Simulation summary

- NiPt in R-3m: PBEsol density of states within about 0.2 eV of the Fermi level 1.464 states/eV per atom, mean Fermi velocity 3.358 10⁵ m/s, spin polarisation near the Fermi level -65.01 %, largest spin moment on one atom 0.819 μB; vs measured: Ni0.5Pt0.5 (alloy, Fm-3m): ordered moment 0.28 μB (for Ni, magnetic diffuse neutron scattering)
- BaHf2O6Sr in P4/mmm, No. 123, +0.8% biaxial strain in the (001) plane: PBE energy relative to the unstrained cell 1.977 meV/atom, mean in-plane stress, positive in tension 2.835 GPa
- KO6ScTi2 in Pmm2, No. 25: PBEsol volume 12 Å³ per atom
- ordered Mg0.25Zn0.75O in P3m1, No. 156, -1.6% biaxial strain in the (0001) plane: WC hole mass (harmonic mean over directions) 0.637 m_e
- AlInO2Ti4 in P-6m2, No. 187, -0.8% biaxial strain in the (10-10) plane: CHGNet 0.3.0 (machine-learned potential) energy relative to the unstrained cell 0.613 meV/atom, mean in-plane stress, positive in tension -0.897 GPa
- Ge7Si5 in Cm, No. 8: PET-OMat-S (machine-learned potential) (remark: without LO-TO splitting) highest zone-center phonon 460 cm⁻¹
- SnSi4CGe4 in R3m, at 2 GPa: PBEsol volume 20 Å³ per atom
- AsGaInN in P3m1, No. 156, +1% biaxial strain in the (11-20) plane: PBEsol density of states within about 0.2 eV of the Fermi level 0.111 states/eV per atom, energy relative to the unstrained cell 1.513 meV/atom, mean in-plane stress, positive in tension 1.550 GPa
- MoSSe in P-6m2, No. 187, -2.4% uniaxial strain along [1-100]: PBE+D3(BJ) energy relative to the unstrained cell 7.047 meV/atom, uniaxial stress, positive in tension -5.035 GPa
- GePb in F-43m, No. 216, at 4 GPa: LDA volume 28 Å³ per atom
- HfN in P63/mmc, +3.6% uniaxial strain along [0001], other dimensions held: MACE-MPA-0 (machine-learned potential) energy relative to the unstrained cell 23.00 meV/atom, uniaxial stress, positive in tension 16.80 GPa
- CrMoO6 in Amm2, No. 38, -1.5% biaxial strain in the (001) plane: r2SCAN calculated smallest direct gap 2.181 eV
- Al3As7Ga4 in Cm, No. 8, +2.4% biaxial strain in the (100) plane, other dimensions held: LDA mean distance to the nearest neighbour 2.462 Å, shortest distance from As to its first shell of neighbours 2.460 Å, longest distance from As to its first shell of neighbours 2.491 Å
- Ag2F6Sn in P-31m, No. 162: PBEsol volume 16 Å³ per atom
- PbSiGe2 in R3m: WC density of states within about 0.2 eV of the Fermi level 0.142 states/eV per atom
- WSe3 in P4/ncc: LDA calculated smallest direct gap 0.460 eV
- CdAl4O7 in C2/c, +2.4% uniaxial strain along [100]: r2SCAN lattice constant a 12.94 Å, lattice constant b 8.818 Å, lattice constant c 5.398 Å, density 3.739 g/cm³, mean distance to the nearest neighbour 1.795 Å, shortest distance from Al to its first shell of neighbours 1.732 Å
- ordered Mg0.5Zn0.5S in R-3m, No. 166: PBE shear modulus (Hill average) 38.79 GPa, Young's modulus (Hill average) 100.3 GPa, elastic constant C11 143.0 GPa, elastic constant C12 55.00 GPa, elastic constant C13 44.50 GPa
- ordered Mg0.5Zn0.5O in P-4m2, No. 115: LDA lowest optical phonon at the zone centre (negative if imaginary) 185.1 cm⁻¹, mean electronic relative permittivity 3.758, long-wavelength refractive index (mean over directions) 1.938
- AlO3Y in I4/mcm, No. 140: r2SCAN formation energy -3.6 eV per atom; vs measured: AlO3Y (perovskite, Pnma): formation enthalpy -1813.4 kJ/mol, or -3.7589 eV/atom (298 K)
- CrMnS4 in Cmmm: PBEsol (remark: not the ground state) magnetic moment 0.8 μB per atom
- ordered RuGe0.75Sn0.25 in R3, No. 146: PBEsol volume 15 Å³ per atom
- Al6As3PSb2 in P3m1, No. 156: r2SCAN hole mass (harmonic mean over directions) 0.286 m_e
- B3InO6 in C2, No. 5: PBE bulk modulus 90 GPa
- AsGaInP in P3m1, No. 156, at 3 GPa: PBEsol lowest optical phonon at the zone centre (negative if imaginary) 39.26 cm⁻¹
- N7Nb2Ta2Ti3 in R3m, No. 160, at 12 GPa: PBE volume 10 Å³ per atom
- tetragonal O3PbTi in P4mm, No. 99, +2% biaxial strain in the (110) plane: GW (G0W0 from LDA) calculated smallest direct gap 3.853 eV
- InLiTe2 in P3m1, No. 156, +0.75% biaxial strain in the (0001) plane: PBEsol volume 32 Å³ per atom
- ordered Ga0.2Al0.8N in Imm2, No. 44: LDA (remark: doubtful) hole mass (harmonic mean over directions) 0.907 m_e
- B1 SbY: PBEsol bulk modulus 65 GPa; vs measured: bulk modulus 66 GPa (NaCl type)
- Bi3SbSe6, freestanding sheet: LDA lattice constant a 4.041 Å, lattice constant b 7.011 Å, mean distance to the nearest neighbour 2.822 Å, height between the outermost atoms 6.923 Å
- μ-Co6Nb7, -1.5% biaxial strain in the (0001) plane: PBE volume 14 Å³ per atom